According to r²SCAN and r²SCAN+rVV10, trigonal HfTi2S6 in P-31m, #162 has a static dielectric constant of 67.4.
At the DFT (r2SCAN) level, orthorhombic copper thiophosphate in Pmn21, #31 shows a static dielectric constant of 9.9.
According to r²SCAN+U, Tl3Co(NO2)6 in Fm-3 has a static dielectric constant of 15.4.
At the r²SCAN and r²SCAN+rVV10 level, rhombohedral CdInSbTe in R3m, #160 shows a static dielectric constant of 13.6.
According to DFT (r2SCAN), PrBS3 in Pna21 has a static dielectric constant of 13.6.
At the DFT (r2SCAN) level, Ba4SrO5 in I4/m shows a static dielectric constant of 51.5.
At the DFT (r2SCAN) level, orthorhombic PbSc2S4 in Pnma, #62 shows a static dielectric constant of 51.9.
According to DFT (r2SCAN), calcium bromapatite (Ca5(PO4)3Br) has a static dielectric constant of 10.0.
According to DFT (r2SCAN), monoclinic strontium metaniobate has a static dielectric constant of 32.0. Experimentally, SrNb2O6 (P21/c) has a static permittivity of 28 (polycrystal, 92% dense, 295 K, dielectric spectroscopy).
At the DFT (r2SCAN) level, rhombohedral Ag3BiS3 in R3c, #161 shows a static dielectric constant of 15.3.
According to DFT (r2SCAN), orthorhombic HgZn2S3 in Fdd2, #43 has a static dielectric constant of 11.7.
At the DFT (r2SCAN) level, Sc2S3 in Fddd shows a static dielectric constant of 19.6.